Calculated properties

ordered MoSSe0.25Te0.75 [Cm, monoclinic] | PBE+D3(BJ) | electron effective mass m* 0.65 m₀
In2PSb [R3m] | MACE-MPA-0 (machine-learned potential) | volume per atom 31.2 Å^3/atom
alpha-Sn [Fd-3m], -0.5% biaxial strain in the (001) plane | DFT-PBEsol | volume per atom 34.5 Å^3/atom [experimental value: unstrained Sn (Fd-3m): volume 34.19 Å³/atom (diffraction)]
CCaO3 [Ama2, orthorhombic], (001) in-plane biaxial strain of +1% | PET-OMat-S (machine-learned potential) | strain energy 0.660 meV/atom | ⟨σ_∥⟩ (tension positive) 0.809 GPa
1T-Se2Sn | PBE+rVV10L (remark: without LO-TO splitting) | highest optical phonon frequency at Γ 238 cm^-1
N2SiZn [P-6m2, hexagonal] | DFT-PBEsol (remark: doubtful) | D(E) averaged from about 0.2 eV below to about 0.2 eV above E_F 0.092 states/eV per atom
NaLaScNbO6 [C2/m], +3% uniaxial strain along [100] | DFT-r2SCAN | longest Sc bond length in the first coordination shell 2.165 Å | ⟨ε_⊥⟩ -0.635 %
CdPbSSe [R3m, rhombohedral], (10-10) in-plane biaxial strain of +1% | PET-OMAD-S (machine-learned potential) | volume per atom 24.1 Å^3/atom
ordered Ta0.2Nb0.8P [R-3m, rhombohedral] | DFT-r2SCAN | D(E) averaged from about 0.2 eV below to about 0.2 eV above E_F 0.676 states/eV per atom
AsGaMo [I4mm, tetragonal], (110) in-plane biaxial strain of -1.6% | DFT-r2SCAN | calculated band-gap energy 0.00 eV
ordered MoSe0.5Te1.5, 2D form, in-plane ε_xx = ε_yy = +1.5% | optB86b-vdW (remark: doubtful) | work function 4.66 eV
anatase-type O2Zr | GW (G₀W₀@PBE) | calculated band-gap energy 5.65 eV [experimental value: O2Zr (phase not stated): band gap 5.7 eV (approximate)]
CrN2Ti [P3m1, trigonal], +1.5% strain applied along the [0001] axis | PET-OMat-S (machine-learned potential) | volume per atom 11.5 Å^3/atom
GaAlP2 [P3m1] | MS2 | volume per atom 20.6 Å^3/atom
N5Sc3Y2 [I4/mmm, tetragonal] | PET-OMAD-S (machine-learned potential) | single-crystal elastic constant C44 138.9 GPa
ordered W0.5Mo0.5Se2 [P-6m2, hexagonal] | DFT-PBE (remark: doubtful: it includes the strain energy of another functional's geometry) | formation energy from the elements -0.60 eV atom⁻¹
PbRuSe4 [Cmmm] | DFT-PBEsol | net magnetic moment μ 0.00 μB/atom
Mo2Ti [P-3m1, trigonal] | DFT-PBE | lowest ω_opt(Γ) (< 0 if imaginary) 188.8 cm^-1
orthorhombic perovskite CaHfO3, (100) in-plane biaxial strain of +1% | DFT-PBE | reciprocal of the direction-averaged inverse hole effective mass 0.883 m₀
As3CoV5 [P6_3/mcm, hexagonal] | DFT-PBE | maximum spin magnetic moment on a single atom 0.000 μB
CGeSn2 [R3m, rhombohedral] | SevenNet-0 (machine-learned potential) (remark: doubtful: it relaxed to a cell whose proportions differ from the given one's by over 8%) | bulk elastic modulus 68 GPa
metacinnabar (HgS) | DFT-PBEsol | volume per atom 25.6 Å^3/atom [experimental value: volume 25.05 Å³/atom (diffraction)]
AgBr3Li2 [C2/m, monoclinic] | SevenNet-0+D3(BJ) (machine-learned potential) | lowest ω_opt(Γ) (< 0 if imaginary) 41.89 cm^-1
ordered CdS0.6Se0.4 [R3m, rhombohedral], (0001) in-plane biaxial strain of +1% | PET-OMAD-S+D3(BJ) (machine-learned potential) | volume per atom 25.5 Å^3/atom